crystal, symmetry, case, theory, computed band gap [eV], measured
tetrataenite (NiFe), -, -0.75% equibiaxial strain in (001), AM05, 0.00, -
HAlO2, Pmn21, at 2.5 GPa, SCAN, 7.13, -
Al1 As2 Ga3 Sb2, No. 25, "+3% biaxial strain in (100), no Poisson relaxation", DFT (LDA), 0.00, -
As1 B4 Sb3, No. 38, -, hybrid DFT (HSE06), 1.24, -
Mo1 S3 Te1 Ti1, No. 156, -, revPBE, 0.00, -
Al8 C3 Sn3, No. 12, at p = 7.5 GPa, DFT (r2SCAN), 0.00, -
C1 Si1, No. 187, "+3.6% biaxial strain in (0001), no Poisson relaxation", HSE06@PBE, 2.02, unstrained C1 Si1 (phase not stated): band gap 3.3 eV
Cu4 Ge2 Hf3, No. 189, uniaxial strain ∥ [11-20]: +2.4%, DFT-PBE, 0.00, -
ordered GaTe0.5Se0.5, No. 187, -, GW (G₀W₀@PBE), 0.85, "GaTe0.5Se0.5 (alloy, monoclinic, C2/m): band gap 1.8 eV (nanostructure, photoluminescence)"
Mo1 S2 Se2 W1, No. 156, +1.5% equibiaxial strain in (0001), PBE0@PBE, 1.80, "Mo1 S2 Se2 W1 (alloy, P63/mmc): optical gap 1.74 eV (nanostructure, UV-Vis absorbance)"
Hf3TiN4, P21/m, -2.4% biaxial strain in the (100) plane, DFT-PBE, 0.00, -
luzonite-type In3GaAs4, P-43m, -, r2SCAN+rVV10, 0.38, "In0.75Ga0.25As (alloy, F-43m): band gap 0.57 eV (12 K, band-to-band photoluminescence peak)"